formula, space group, case, expt., theory, remark, result
orthorhombic ZrGeO4, #65, (001) plane strained biaxially by +3%, -, MACE-MPA-0 (machine-learned potential), -, "energy relative to the unstrained cell 18.73 meV/atom; mean in-plane stress, positive in tension 8.326 GPa"
BaSn2O3, C2/c, -, -, hybrid DFT (HSE06), -, calculated band gap 1.7 eV
CeZn2GaAl, Imm2, -, -, PET-OMat-S (machine-learned potential), without LO-TO splitting, highest zone-center phonon 270 cm-1
Fe4Ga4SiGe, C2/m, -, -, DFT-PBEsol, not the ground state, calculated band gap 0.0 eV
cubic AlCo4Nb, #216, -, -, DFT-PBEsol, -, bulk modulus 241 GPa
tetragonal Cs2TeBr4I2, #139, -, "Cs2TeBr4I2 (alloy, Fm-3m): optical gap = 1.73 eV (300 K, UV-visible absorption onset)", HISS, -, calculated band gap 2.4 eV
Y2S, P4/nmm, -, -, DFT-PBEsol, -, "resistivity times mean free path, ρλ (along c) 25.66 10⁻¹⁶ Ω m²"
rhombohedral Bi2PS, #166, -, -, optB88-vdW, without LO-TO splitting, highest zone-center phonon 209 cm-1
InAlPAs, P2221, -, -, PET-OMAD-S (machine-learned potential), -, bulk modulus 66 GPa
tetragonal CuAgTiHf, #99, -, -, PET-OMat-S (machine-learned potential), -, formation energy -0.1 eV/atom
LuCoH6, R-3m, -, -, GAM, without LO-TO splitting, highest zone-center phonon 1889 cm-1
tetragonal PtMnO4, #109, -, -, DFT-PBEsol, -, magnetic moment 0.0 μB/atom